Calculated properties

[WC] hafnium zirconate in P-4m2: calculated Eg (direct) = 4.292 eV
[r2SCAN+D4] BiSeCl in Pnma, on the lattice of BiSCl: calculated Eg (direct) = 1.707 eV
[HSEsol] KLaTi2O6 in Amm2: calculated Eg (direct) = 3.920 eV
[PBE+rVV10L] titanium(IV) oxide-II in Pbcn: calculated Eg (direct) = 2.713 eV [expt.: TiO2 (anatase, I41/amd): smallest direct gap 3.98 eV (experiment quoted from earlier work)]
[vdW-DF-cx] β-NaFeO2-type zinc germanium dinitride: calculated Eg (direct) = 1.793 eV [expt.: band gap 3.3 eV (approximate value)]
[r2SCAN] CaCdZnS3 in P3m1: calculated Eg (direct) = 1.921 eV
[HSE06] beta-tritin tetranitride in P63/m, biaxial ε∥ = +1%, (0001) plane: calculated Eg (direct) = 1.258 eV [expt.: unstrained Sn3N4 (γ, spinel, Fd-3m): band gap 1.6 eV (direct, approximate)]
[LAK] SrMgS2 in R-3m, -1% uniaxial deformation along [11-20]: calculated Eg (direct) = 4.227 eV
[PBE0@PBE] Bi2OSeCl2 in P-4m2, at the lattice parameters of Bi2OSCl2: calculated Eg (direct) = 3.041 eV
[r2SCAN] LaSc2S4I in P4/mmm, at the lattice parameters of LaSc2S4Br: calculated Eg (direct) = 0.983 eV
[PBE] SnBiSbSe4, two-dimensional crystal: calculated Eg (direct) = 0.876 eV
[HSE06@PBE] MgZnO2 in R3m, -1.2% uniaxial deformation along [11-20]: calculated Eg (direct) = 3.324 eV [expt.: MgZnO2 (alloy, P63mc): band gap 4.5 eV (film)]